Task: estimate the MN12-SX result for Cu9In4 in P-43m (at 5 GPa).
Answer: calculated bandgap energy 0.00 eV

Task: estimate the PBEsol+DMFT result for Ti4VSe8 in #12.
Answer: calculated bandgap energy 0.00 eV

Task: estimate the PBEsol result for MoRh2Pt in #25 (uniaxial strain ε = +2.25% along [010]).
Answer: calculated bandgap energy 0.00 eV

Q: What does PBEsol give for Ti5ZnPb2 in #139 (at the lattice parameters of Ti5ZnGa2)?
A: The calculated bandgap energy is 0.00 eV.

Q: What does HSE06 give for Na3Ag3As2 in #166 (uniaxial strain ε = +3.6% along [1-100])?
A: The calculated bandgap energy is 0.87 eV.

Q: What does HSE06 give for Ni2In-type MnNiSi (P = 1.5 GPa)?
A: The calculated bandgap energy is 0.00 eV.

Task: estimate the HSE06+D3 result for C3H9ClSi in #11 (+1% (100) biaxial strain).
Answer: calculated bandgap energy 7.22 eV

Q: What does LDA give for Si7C5Ge2 in #160?
A: The calculated bandgap energy is 0.00 eV.

Task: estimate the PBEsol result for NaAlZr2O6 in #25.
Answer: calculated bandgap energy 2.26 eV

Q: What does HSE06 give for NiAl2S4 in C2/m (on the lattice of NiCr2S4)?
A: The calculated bandgap energy is 0.00 eV.

Q: What does TM give for Ir3PtAl4 in R-3m?
A: The calculated bandgap energy is 0.00 eV.

Q: What does SCAN0 give for Rb3Na3Cd6AsP5 in #157?
A: The calculated bandgap energy is 1.68 eV.

Task: estimate the PBE0 result for wurtzite InN in P63mc (+0.75% biaxial strain in the (0001) plane) (remark: doubtful: the step to a band edge, which was taken from another method's bands, may not hold here).
Answer: calculated bandgap energy 1.19 eV
Measurements on unstrained InN (P63mc) find a band gap of 0.7 eV (300 K, direct).

Task: estimate the MGGAC result for InTa3Bi5 in #191.
Answer: calculated bandgap energy 0.00 eV

Task: estimate the HSE06 result for La2STeH2 in #164 (uniaxial strain ε = +3% along [1-100]).
Answer: calculated bandgap energy 2.48 eV

Q: What does rVV10 give for WTi2S2Se2Te2 in #156 (at the lattice parameters of WMo2S2Se2Te2)?
A: The calculated bandgap energy is 0.00 eV.

Q: What does M06-2X give for Se3Te2 in Cc?
A: The calculated bandgap energy is 3.76 eV.
Experiment gives Te0.4Se0.6 (alloy, P3121) a band gap of 1.25 eV (film, transmittance and reflectance).

Task: estimate the PBEsol+DMFT result for PbMn2Cl6 in #162.
Answer: calculated bandgap energy 4.30 eV

Task: estimate the HSE06 result for MnFe2CoNi in #42 (uniaxial strain ε = +2% along [010]).
Answer: calculated bandgap energy 0.00 eV

Q: What does PBEsol give for ZrRh6Al in #123 (-1% (001) biaxial strain)?
A: The calculated bandgap energy is 0.00 eV.

Q: What does LDA give for Ga4Sb3PS4 in Cm?
A: The calculated bandgap energy is 0.53 eV.

Task: estimate the DD-r2SCANH result for Al5As4Bi in I-4.
Answer: calculated bandgap energy 1.98 eV

Task: estimate the DD-r2SCANH result for C18H10Cl2O2S2 in #2 (P = 3 GPa).
Answer: calculated bandgap energy 2.51 eV
In the lab, C18H10Cl2O2S2 (P-1) at ambient pressure shows an optical gap of 2.08 eV (295 K, optical spectroscopy).

Q: What does N12-SX give for Ta4NbGa3 in I4/mmm?
A: The calculated bandgap energy is 0.00 eV.

Task: estimate the HSE06 result for YLuAl2O6 in P-3m1 (+2% uniaxial strain along [1-100]).
Answer: calculated bandgap energy 5.24 eV

Task: estimate the r²SCAN result for ordered Mg0.4Zn0.6S0.2Se0.8 in #160 (-1.5% (10-10) biaxial strain).
Answer: calculated bandgap energy 2.17 eV

Q: What does LDA give for ordered PtS0.2Se0.8Te in #156 (+1% (0001) biaxial strain)?
A: The calculated bandgap energy is 0.00 eV.

Q: What does HISS+SOC give for La4PdAg3 in #25 (+1.5% (001) biaxial strain)?
A: The calculated bandgap energy is 0.00 eV.

Q: What does HSE06 give for PbCdSn4S6 in P2/m (at 4 GPa)?
A: The calculated bandgap energy is 0.00 eV.

Task: estimate the PBEsol result for TiTa2Ge6 in #21 (uniaxial strain ε = +1.6% along [001]).
Answer: calculated bandgap energy 0.00 eV

Task: estimate the SOGGA11-X result for CsNa2P in #59.
Answer: calculated bandgap energy 2.24 eV

Q: What does HSE06+D3 give for carbon dioxide in #167?
A: The calculated bandgap energy is 8.38 eV.